MACE-MPA-0 (machine-learned potential) gives TaCrSrBaO6 (space group F-43m) (P = 2 GPa) (remark: not the ground state) a volume of 13 Å³/atom. MS2 gives IrPd3 (space group Pm-3m) a volume of 14 Å³/atom. SCAN+rVV10 gives alpha-tin monosulfide (space group Pnma) (under biaxial strain of +1.5% in the (001) plane) a volume of 25 Å³/atom. In the lab, unstrained SnS (Pnma) shows a volume of 24.19 Å³/atom (diffraction). SevenNet-0 (machine-learned potential) predicts that Hg2Zn4Se2TeS3 (space group C2) has a volume of 25 Å³/atom. DFT (PBEsol) predicts that the Sc-Ir-Rh-Ga compound Sc3IrRh2Ga3 (space group P-62m) has a volume of 16 Å³/atom. optB86b-vdW gives the Hf-Cu-Zn compound HfCuZn2 (space group F-43m) a volume of 15 Å³/atom. r²SCAN+SOC predicts that Cu2GaBS4 (space group I-4) (+3% uniaxial strain along [100]) has a volume of 16 Å³/atom. r2SCAN meta-GGA predicts that the Sr-Mg-Pd compound SrMg2Pd (space group R3m) has a volume of 27 Å³/atom. AM05 gives zinc peroxide (ZnO2) (space group Pa-3) (under biaxial strain of -1.5% in the (001) plane) a volume of 10 Å³/atom. r2SCAN meta-GGA predicts that ordered ZnS0.25Te0.75 (space group R3m) has a volume of 26 Å³/atom. HSE06 hybrid DFT gives ordered Cd0.75Zn0.25Se0.25Te0.75 (space group Cm) a volume of 32 Å³/atom. DFT (PBEsol) predicts that layered perovskite Ta2SrK2O7 has a volume of 14 Å³/atom. Measurements on it find a volume of 14.42 Å³/atom (diffraction).